Simulation summary

According to PBE, barium hexafluorogermanate (R-3m) (+1.6% biaxial strain in the (0001) plane) has an energy relative to the unstrained cell of 1.961 meV/atom and a mean in-plane stress, positive in tension of 1.334 GPa.
According to HSE06, tausonite (strontium titanate) has a computed smallest direct gap of 3.554 eV. Measurements on SrTiO3 (Pm-3m) find a smallest direct gap of 3.75 eV (cubic perovskite, Γ-Γ).
At the PBEsol level, BSb<sub>3</sub>As<sub>4</sub> (Amm2) shows a formation energy of 0.25 eV per atom.
At the r2SCAN level, nickel digermanide (Cmce) (-1% biaxial strain in the (001) plane) shows a volume of 14.6 Å³ per atom.
According to PBE0@PBE, AgAlS2 (P3m1) (+1% uniaxial strain along [1-100]) has a computed smallest direct gap of 3.725 eV. Experimentally, unstrained AgAlS2 (I-42d) has a band gap of 3.13 eV (single crystal, room-temperature gap).
According to PBEsol, Mo<sub>4</sub>Ti<sub>8</sub>CN<sub>3</sub> (P-3m1) has a volume of 12.9 Å³ per atom.
At the PET-OMAD-S (machine-learned potential) level, a sheet of SnPt4Se10 (+3% biaxial strain in its plane) shows an energy relative to the unstrained cell of 15.94 meV/atom and a mean in-plane stress, positive in tension of 2.040 N/m.
According to r2SCAN, δ-titanium nitride has a density of states within about 0.2 eV of the Fermi level of 0.411 states/eV per atom and a mean Fermi velocity of 7.253 10⁵ m/s.
According to revPBE, hexagonal zinc sulfide has a volume of 20.7 Å³ per atom. As measured, ZnS (P63mc) has a volume of 19.81 Å³/atom (diffraction).
At the PBE level, AgCaP (P-62m) (+0.5% uniaxial strain along [0001]) shows an energy relative to the unstrained cell of 0.122 meV/atom and a uniaxial stress, positive in tension of 0.508 GPa.
At the LDA level, indium monosulfide (P6<sub>3</sub>/mmc) shows a lowest optical phonon at the zone centre (negative if imaginary) of 21.49 cm⁻¹.
At the Stillinger-Weber (force field) level, ordered Cd<sub>0.5</sub>Zn<sub>0.5</sub>Se (P3m1) (remark: without LO-TO splitting) shows a highest zone-center phonon frequency of 318 cm⁻¹.
According to PBE+D3(BJ), cinnabar (mercury sulfide) has a volume of 23.8 Å³ per atom. When HgS (P3221) is measured, the volume is 23.55 Å³/atom (diffraction).
According to PBE, a sheet of Sn2SSe3 (remark: doubtful) has a mean electron effective mass of 0.33 electron masses.
At the HSE06@PBE level, Sn<sub>5</sub>MgO<sub>6</sub> (P4mm) (+2.4% biaxial strain in the (001) plane, other dimensions held) shows a computed band gap of 1.46 eV.
According to PBEsol, Zr<sub>2</sub>Hf<sub>2</sub>Si<sub>3</sub>Ge (Pm) (-1.2% biaxial strain in the (001) plane) has a longest distance from Zr to its first shell of neighbours of 2.971 Å and a strain normal to the (001) plane of 1.145 %.
At the SCAN level, chalcopyrite BeGeP<sub>2</sub> (-1.5% uniaxial strain along [001]) shows a volume of 17.4 Å³ per atom.
According to PBE, Sn<sub>4</sub>CoMg (I4/mcm) has a largest spin moment on one atom of 0.000 μB.
According to revTPSS, Ru2CoNiSi8 (Cm) (-1% uniaxial strain along [001]) has a density of states within about 0.4 eV of the Fermi level of 0.288 states/eV per atom.
According to r2SCAN, MoReS3Se (Pm) (+3% biaxial strain in the (001) plane) has a density of states within about 0.4 eV of the Fermi level of 0.426 states/eV per atom.
According to SevenNet-l3i5 (machine-learned potential), TiSnPb<sub>2</sub>O<sub>6</sub> (Pmm2) (remark: without LO-TO splitting) has a highest zone-center phonon frequency of 669 cm⁻¹.
According to WC, a 2D slab of bismuth sulfide has an ionization potential of 6.37 eV.
At the PBEsol level, CoRhLu (Imma) (+3% biaxial strain in the (001) plane, other dimensions held) shows a net magnetic moment of 0.46 μB per atom.
According to PBEsol, Pt3PdSi4 (Pm) (-2% biaxial strain in the (010) plane) has a density of states within about 0.2 eV of the Fermi level of 0.219 states/eV per atom, an energy relative to the unstrained cell of 7.989 meV/atom and a mean in-plane stress, positive in tension of -4.550 GPa.